At the LDA (VWN) level, NaBaAlH6 [F-43m] shows an electron effective mass of 0.41 m_e.

At the MS0 level, tetragonal potassium cadmium indium selenide (KCd₂InSe₄) [I4̄2m, no. 121] ((001) in-plane biaxial strain of +1%) (remark: doubtful: it relaxed to a cell whose proportions differ from the given one's by over 8%) shows an energy relative to the unstrained cell of 0.437 meV/atom and a mean in-plane stress, positive in tension of 0.209 GPa.

According to DFT (PBEsol), monoclinic Ir₂SbAsSe₂ [P2₁, no. 4] (uniaxial strain ∥ [001]: -1.5%) has a calculated band gap of 0.9 eV.

At the PET-OMat-S (machine-learned potential) level, rhombohedral AlZnPSe [R3m, no. 160] shows a lowest optical phonon at the zone centre (negative if imaginary) of 78.21 cm⁻¹.

According to DFT (PBEsol), orthorhombic ordered Si₀.₅Sn₀.₅ [Fmmm, no. 69] ((010) in-plane biaxial strain of -0.8%) has an energy relative to the unstrained cell of 1.384 meV/atom and a mean in-plane stress, positive in tension of -0.889 GPa.

At the Stillinger-Weber (force field) level, tetragonal ordered ZnSe₀.₁₂₅Te₀.₈₇₅ [P4̄2m, no. 111] (remark: without LO-TO splitting) shows a highest zone-center phonon of 299 cm-1.

At the HSE06 hybrid DFT level, orthorhombic Y₄AsBi₃ [Cmmm, no. 65] shows a volume of 30 Å³/atom.

According to DFT-LDA, rhombohedral B₄PAsSb₂ [R3m, no. 160] has a formation energy of 0.2 eV/atom.

At the TM level, tetragonal Sr-Au-Ag compound Sr₂AuAg [P4/mmm, no. 123] shows a volume of 28 Å³/atom.

At the r2SCAN meta-GGA level, cubic Ta-In compound Ta₃In [Pm3̄n, no. 223] shows a lattice constant a of 5.304 Å, a density of 14.64 g/cm³ and a mean distance to the nearest neighbour of 2.730 Å.

According to DFT (PBEsol), tetragonal ordered In₀.₇₅Ga₀.₂₅Sb [P4̄m2, no. 115] has an elastic constant C44 of 28.74 GPa, a Poisson's ratio (Hill average) of 0.287, a Vickers hardness (empirical estimate) of 3.345 GPa, a longitudinal speed of sound in a polycrystal of 3.619 km/s, a transverse speed of sound in a polycrystal of 1.979 km/s and an elastic Debye temperature of 204.7 K.

According to DFT-LDA, monoclinic Cu₂SbPS₈ [C2, no. 5] has a hole mass (harmonic mean over directions) of 0.936 m_e and an energy of mixing from CuPS4 and CuSbS4 in the P-1 structure of -0.445 meV/atom.

At the HISS level, trigonal Nb-V-W compound NbVW [P3̄m1, no. 164] (sheared by +5.4% between the [0001] and [11̄00] axes) (remark: doubtful: it relaxed to a cell whose proportions differ from the given one's by over 8%) shows a lowest optical phonon at the zone centre (negative if imaginary) of 120.9 cm⁻¹.

At the r2SCAN+rVV10 level, Pd3O4 [Cmmm] shows a density of states within about 0.4 eV of the Fermi level of 0.455 states/eV per atom.

At the HISS level, tetragonal Hf-Pt-Ag compound HfPtAg [I4mm, no. 107] shows a density of states within about 0.2 eV of the Fermi level of 0.237 states/eV per atom, a mean Fermi velocity of 7.600 10⁵ m/s, a shear modulus (Hill average) of 71.78 GPa, a Young's modulus (Hill average) of 187.8 GPa, an elastic constant C11 of 230.5 GPa and an elastic constant C12 of 169.4 GPa.

According to PET-OMAD-S (machine-learned potential), orthorhombic lutetium zinc antimonide (Lu₂ZnSb) [Amm2, no. 38] has a bulk modulus of 70 GPa.

According to DFT (PBEsol), orthorhombic Mo-Ru-Rh-Al compound MoRu₃RhAl₃ [Amm2, no. 38] (remark: without LO-TO splitting) has a highest zone-center phonon of 346 cm-1.

At the MACE-MPA-0+D3(BJ) (machine-learned potential) level, cubic cesium potassium selenide (CsKSe) [F4̄3m, no. 216] shows a formation energy of -1.1 eV/atom.

At the r2SCAN0 level, trigonal Al₃As₂Sb [P31m, no. 157] shows a calculated band gap of 2.5 eV.

At the r2SCAN meta-GGA level, cinnabar-type CdTe [P3121] (+1% uniaxial strain along [1-100], other dimensions held) (remark: without LO-TO splitting) shows a highest zone-center phonon of 158 cm-1. In experiments on unstrained CdTe (F-43m), the highest zone-centre phonon is 141 cm⁻¹ (Raman scattering).

At the r2SCAN-L level, NdRh2Pt3 [Cmmm] shows a magnetic moment of 0.5 μB/atom.

According to PET-OMAD-S (machine-learned potential), monoclinic Sn₂Mg₂Se₃Te [Cm, no. 8] has a lowest optical phonon at the zone centre (negative if imaginary) of 59.89 cm⁻¹.

At the DFT (PBEsol) level, SnSi3 [Pmm2] shows a calculated band gap of 0.0 eV.

At the r2SCAN meta-GGA level, monoclinic HfO₂ [P2₁/c, no. 14] (sheared by +2.25% between the [001] and [010] axes) (remark: without LO-TO splitting) shows a highest zone-center phonon of 772 cm-1. When unstrained HfO2 (P21/c) is measured, the highest zone-centre phonon is 773 cm⁻¹ (Raman scattering).